* Pd5Cu3 (P4/mmm): optB88-vdW computed band gap 0.00 eV
* TaMnSe5 (P21/m), +1.5% [010] uniaxial strain: HSE06 (remark: not the ground state) computed band gap 0.00 eV
* ordered Zr0.5Ti3.5AuAg (I4mm), (001)-plane biaxial strain: +2.25%: LAK computed band gap 0.00 eV
* PtNiCuAl (Pmmm): HSE06 computed band gap 0.00 eV
* Pd2GeO6 (C2/m): r2SCAN+D3(BJ) computed band gap 1.47 eV
* In2B2NAs3 (Amm2), at a pressure of 9 GPa: rVV10 computed band gap 0.00 eV
* BeCd3SeTe3 (Amm2): HSE12s computed band gap 1.92 eV
* TaCo2Cu (Fm-3m): HSE12s computed band gap 0.00 eV
* Au2Al2SeS3 (C2): HSE06 computed band gap 2.52 eV
* NbPt4Se8Te2 (P3m1), biaxially strained by +2.4% in the (0001) plane, cell otherwise fixed: optB88-vdW computed band gap 0.00 eV
* C2H6Cd (P21/c): ωB97X computed band gap 9.34 eV
* Bi2Si3S9 (P63/m): SCAN computed band gap 2.16 eV
* ZnGa2S2TeSe (P1), +1.6% [001] uniaxial strain: RS-DDH computed band gap 2.42 eV
* cadmium zirconate (R-3c): rSCAN computed band gap 2.92 eV
* Sr3Ta2O8 (R-3m): HSE06@PBE computed band gap 5.73 eV
* ordered VCl0.5I2.5 (Amm2): r2SCAN+rVV10 computed band gap 0.00 eV
* Os2Fe4GaSn (Amm2), biaxially strained by +2.4% in the (010) plane, cell otherwise fixed: PBEsol computed band gap 0.00 eV
* barium metatitanate (P21/m): PBEsol computed band gap 3.69 eV [measured: BaTiO3 (phase not stated): band gap 3.41 eV (polycrystal, thermal gap extrapolated to 0 K from high-temperature redox enthalpies, high-temperature equilibrium conductivity)]
* C18H12F4 (P-1), -1% uniaxial strain along [010]: rVV10 computed band gap 1.40 eV
* CdPb2ZnO4 (Imm2): r2SCANh computed band gap 2.46 eV
* MnFePtNi (Imm2): LDA computed band gap 0.00 eV
* Sr3In2O5Te (P4/mmm): HSE06 computed band gap 0.95 eV
* Mn5CuGe2 (Amm2), -1% [010] uniaxial strain: HSE06 computed band gap 0.00 eV
* BaSrZn2Sn2 (P-3m1), -2.4% biaxial strain in the (0001) plane: HSE06 computed band gap 0.00 eV
* Li3YAs2 (P-3m1), same cell size and shape as Li3AcAs2: HSE12 computed band gap 1.14 eV
* alpha-PbO2-type SnO2 (Pbcn), +2.4% uniaxial strain along [001]: r2SCAN computed band gap 1.85 eV [measured: SnO2 (Pbcn): band gap 3.74 eV (film, optical transmission)]
* Ga3AlN3As (Pm): PBEsol computed band gap 0.00 eV
* Fe2NiIrGe8 (Immm): HSE06 computed band gap 0.00 eV
* HfNbMnFe (F-43m): r2SCAN computed band gap 0.00 eV
* ordered Ba1.5Sr0.5SnO3 (P-3m1): DD-RSH-CAM+SOC computed band gap 3.35 eV
* MoNbS4 (Amm2): r2SCAN computed band gap 0.00 eV
* MoPt2-type VNi2, +3% [010]/[100] shear strain: r2SCAN+rVV10 computed band gap 0.00 eV